Calculated properties

crystal & space group & system & observed & functional & remark & result \\
\hline
cubic Ru$_{2}$TiSi & Fm$\bar{3}$m & - & band gap = 0.24 eV (polycrystal) & HISS+SOC & - & theoretical E$_{gap}$ 0.97 eV \\
In & I4/mmm & - & - & DFT (PBEsol) & - & average DOS within approximately ±0.4 eV of the Fermi level 0.415 states/eV per atom \\
monoclinic Sb$_{2}$AsS$_{2}$ & C2/m & - & - & HSE06+D3(BJ) & - & theoretical largest gap near E$_{F}$ 0.333 eV; theoretical energy gap between occupied and unoccupied states 0.333 eV \\
trigonal Ga$_{3}$CuSc$_{2}$ & P3m1 & (11$\bar{2}$0)-oriented surface, 6.3-Å-thick slab & - & r2SCAN meta-GGA & - & average nearest-neighbor distance ⟨d$_{NN}$⟩ 2.609 angstrom; film thickness t from the outermost nuclear positions 4.660 angstrom; minimum atomic pair distance r$_{min}$ 2.408 angstrom \\
orthorhombic Bi$_{2}$SeO$_{6}$ & Ccce & (110)-oriented surface, 10.7-Å-thick slab & - & SCAN+rVV10 & - & valence band maximum below the vacuum level 6.95 eV \\
rhombohedral InIr$_{8}$La$_{3}$ & R3m & Ga replacing In, on 1 of 4 sublattice sites & - & HSE06 hybrid DFT & - & average DOS within approximately ±0.4 eV of the Fermi level 0.644 states/eV per atom \\
tetragonal AlAu$_{2}$Ti & P4/mmm & - & - & MS0 & - & net magnetization 0.27 μB per atom \\
cubic SnAuSb & P2$_{1}$3 & - & - & r2SCAN meta-GGA & - & lattice parameter a 6.687 angstrom; density ρ 9.716 g/cc; average nearest-neighbor distance ⟨d$_{NN}$⟩ 2.774 angstrom; minimum atomic pair distance r$_{min}$ 2.773 angstrom \\
Mn3Ir3Co3Pb2Si & Imm2 & - & - & MACE-MPA-0 (machine-learned potential) & doubtful: it relaxed to a cell whose proportions differ from the given one's by over 8% & G$_{H}$ 52.68 GPa; E$_{Hill}$ 143.6 GPa; ω$_{max}$(Γ) of the simulation cell 335.1 cm-1; ΔE$_{mix}$ vs. F$\bar{4}$3m MnIrCoPb and F$\bar{4}$3m MnIrCoSi -16.51 meV atom⁻¹; polycrystalline Poisson's ratio ν (Hill average) 0.363; v$_{L}$ (polycrystal) 4.378 km s⁻¹ \\
tetragonal ZnCo$_{2}$Y$_{3}$ & P4/mmm & - & - & v2-sregTM & - & average DOS within approximately ±0.2 eV of the Fermi level 0.637 states/eV per atom; spin polarization near E$_{F}$ 2.06 %; maximum local spin moment 1.030 Bohr magnetons \\
cubic Mo$_{7}$Nb$_{9}$ & Pm$\bar{3}$m & Hf replacing Nb (next to 7 Mo and 1 Nb), on 1 of 18 sublattice sites & - & DFT (PBEsol) & - & substitution energy E$_{sub}$ 0.28 eV \\
PbSnSSe & R-3m & Ge substituting for Sn, 1 in 8 & - & WC & doubtful: the cells may differ in a second way, such as a distortion that only some of them made, so their differences needn't come from the stated change & theoretical largest gap near E$_{F}$ 0.292 eV; theoretical energy gap between occupied and unoccupied states 0.292 eV \\